{"compound": "RhAl", "space_group": "R-3m", "method": "DFT (PBEsol)", "average volume per atom [A^3/atom]": 13.1}
{"compound": "cubic ReO3", "space_group": "Pm-3m", "method": "DFT (PBEsol)", "average volume per atom [A^3/atom]": 13.2, "measured": "volume = 13.02 Å³/atom (diffraction)"}
{"compound": "Nb2AsC MAX phase", "space_group": "P63/mmc", "method": "PET-OMat-S (machine-learned potential)", "average volume per atom [A^3/atom]": 14.6}
{"compound": "K4HI3", "space_group": "Pm-3m", "method": "DFT-LDA", "average volume per atom [A^3/atom]": 37.3}
{"compound": "Nowotny–Juza ZnLiAs", "system": "at 4 GPa", "method": "PBEsol+D3", "average volume per atom [A^3/atom]": 15.7}
{"compound": "SiGe", "space_group": "P-3m1", "system": "+3% biaxial strain in the (0001) plane", "method": "DFT (PBEsol)", "average volume per atom [A^3/atom]": 22.4}
{"compound": "L12 Pt3Y", "space_group": "Pm-3m", "system": "-1% biaxial strain in the (001) plane", "method": "DFT (PBEsol)", "average volume per atom [A^3/atom]": 16.6, "measured": "unstrained Pt3Y (Pm-3m): volume = 16.84 Å³/atom (diffraction)"}
{"compound": "AlInO3", "space_group": "R3m", "system": "+2.4% biaxial strain in the (0001) plane", "method": "MACE-MPA-0 (machine-learned potential)", "average volume per atom [A^3/atom]": 11.6}
{"compound": "half-Heusler SnNiHf", "space_group": "F-43m", "method": "PET-OMAD-S (machine-learned potential)", "average volume per atom [A^3/atom]": 18.4, "measured": "volume = 18.76 Å³/atom (diffraction)"}
{"compound": "Al2GaNP2", "space_group": "P3m1", "system": "-1.5% biaxial strain in the (0001) plane", "method": "r2SCAN meta-GGA", "average volume per atom [A^3/atom]": 16.5}
{"compound": "ZnO", "space_group": "F-43m", "method": "DFT (PBEsol)", "average volume per atom [A^3/atom]": 11.8, "measured": "ZnO (P63mc): volume = 11.90 Å³/atom (293 K, diffraction)"}
{"compound": "shandite-type Sn2Ni3S2", "system": "at 2.5 GPa", "method": "DFT (PBE)", "average volume per atom [A^3/atom]": 16.2, "measured": "Sn2Ni3S2 (R-3m) at ambient pressure: volume = 16.19 Å³/atom (diffraction)"}